First-principles data

TaRuRhAl intermetallic (P4mm, #99) | PET-OMat-S (machine-learned potential) | V/N: 14.8 Å3/atom
scheelite-type PbMoO4 | PBEsol | V/N: 14.7 Å3/atom [experiment: volume = 14.88 Å³/atom (diffraction)]